At the r2SCAN level, Sn3GeS4 (R3m) (remark: doubtful: the gap is so narrow that the bands may be crossed or inverted) shows a computed smallest direct gap of 0.041 eV. Experimentally, Ge0.25Sn0.75S (Pnma) has a smallest direct gap of 1.31 eV (nanostructure, diffuse reflectance).
According to EAM (force field), TiTaCo3Cu (R3m) (remark: without LO-TO splitting) has a highest zone-center phonon of 414 cm-1.
At the MACE-MPA-0 (machine-learned potential) level, Sn5Ge3Si4 (P3m1) shows a formation energy of 0.10 eV/atom.
According to PBEsol, Heusler Ni2CuSn (+1% uniaxial strain along [110]) has a computed band gap of 0.00 eV.
At the PBEsol+D3(BJ) level, NbOs3 (Pm-3m) (remark: doubtful) shows an elastic constant C11 of 564.9 GPa.
At the r2SCAN level, Lu2ZnNi2 (Immm) shows a bulk modulus of 105 GPa.
According to r2SCAN, MgPdAu6 (I4/mmm) (-1.6% biaxial strain in the (001) plane) (remark: doubtful) has an energy relative to the unstrained cell of 2.721 meV/atom.
At the PBEsol+SOC level, MgAg2SnSe4 (I-4) shows a volume of 26.7 Å³/atom.
At the PBEsol level, orthorhombic perovskite SrRuO3 (+1.5% shear strain between [100] and [010]) shows a density of states within about 0.4 eV of the Fermi level of 0.834 states/eV per atom, an energy relative to the unstrained cell of 0.540 meV/atom and a shear stress of 0.992 GPa.
At the PET-MAD-S 1.6 (machine-learned potential) level, GeSi6C (Amm2) (+1.5% uniaxial strain along [001]) shows a volume of 17.7 Å³/atom.
At the r2SCAN level, Pb3MnBi2O9 (P-3m1) shows a volume of 14.3 Å³/atom.
According to r2SCAN, Sr4Ca2SnGeTe8 (C2/m) has a volume of 34.6 Å³/atom.
According to rVV10, C6H8Cl6Cu2N4 (P-1) (-0.8% biaxial strain in the (001) plane) (remark: not the ground state) has a volume of 12.9 Å³/atom. Measurements on unstrained C6H8Cl6Cu2N4 (P-1) find a volume of 13.16 Å³/atom (293 K, diffraction).
At the SevenNet-0 (machine-learned potential) level, Cd3Hg4Se2Te5 (R3m) shows a bulk modulus of 35 GPa.
According to r2SCAN, NaLaO2 (I41/amd) has a volume of 16.4 Å³/atom.
At the r2SCAN level, TlIrCrO6 (P312) (remark: doubtful: the run may have ended in a false, metastable or unconverged electronic or spin state) shows a spin polarisation near the Fermi level of 25.50 %.